P4O6S4 (I-4c2): calculated and measured properties

Volume
- calculated, r2SCAN+rVV10: 18.96 Å³/atom
- calculated, r2SCAN+D4: 19.24 Å³/atom
- measured: 19.88 Å³/atom (diffraction)
- measured: 20.20 Å³/atom (diffraction)